Computed values

[PBE] α-uranium disilicide: E_f = -0.35 eV per atom; vs observed: formation enthalpy -128.1 kJ/mol (tellurium reaction calorimetry)
[HSE06+D3] monoclinic calcium aluminum silicon nitride (CaAlSiN3) (Cc, #9): a-axis lattice constant = 9.765 Å, b-axis length = 5.599 Å, lattice parameter c = 4.987 Å, lattice parameter β = 90.20 °
[r²SCAN+D3] cubic Ca3Al2Si3O12 (Ia-3d, #230): bulk modulus = 175 GPa; vs observed: bulk modulus 167.8 GPa (grossular garnet, 300 K, adiabatic, isotropic average)
[r²SCAN0] α-disodium molybdate: total (electronic + ionic) dielectric constant = 5.9; vs observed: static permittivity 4.1 (ceramic, microwave, 13.394 GHz)